Computed values

formula; space group; method; remark; result; experimental value
FeTe2O5Br; P21/c; r2SCANh; -; "lattice constant a 13.520 Å; lattice constant b 6.610 Å; lattice constant c 14.408 Å; cell angle β 108.10 degrees"; -
chalcopyrite InLiTe2; -; B3LYP; -; "lattice constant a 6.574 Å; lattice constant c 12.890 Å"; a = 6.398, c = 12.46 Å
orthorhombic PtSi; -; revTPSS; -; "lattice constant a 5.575 Å; lattice constant b 3.587 Å; lattice constant c 5.923 Å"; a = 5.595, b = 3.603, c = 5.932 Å (diffraction, on the paper's own axes)
HNa; Fm-3m, No. 225; SCAN; -; lattice constant a 4.744 Å; a = 4.88 Å (rock salt, X-ray diffraction)
A15 AuZr3; -; RPBE; -; lattice constant a 5.564 Å; a = 5.482 Å (A15)
Ce7Ni3; P6_3mc, No. 186; LDA; it relaxed far from the starting structure; "lattice constant a 9.149 Å; lattice constant c 5.821 Å"; -
CsGdHgSe3; Cmcm, No. 63; r2SCAN0; -; "lattice constant a 4.304 Å; lattice constant b 16.055 Å; lattice constant c 11.188 Å"; a = 4.276, b = 15.877, c = 11.114 Å (153 K, diffraction, on the paper's own axes)
InNaO6Te2; Pbca, No. 61; optB88-vdW; -; "lattice constant a 8.219 Å; lattice constant b 13.748 Å; lattice constant c 10.772 Å"; a = 8.265, b = 13.568, c = 10.673 Å (298 K, diffraction, on the paper's own axes)